At the SevenNet-l3i5 (machine-learned potential) level, MnFe2O4 [Fd-3m] shows a volume of 12 Å^3/atom. Measurements on it find a volume of 10.96 Å³/atom (diffraction). According to PBEsol, ordered Hf0.5Zr0.5O2 [P2_1/c, no. 14] has a volume of 13 Å^3/atom.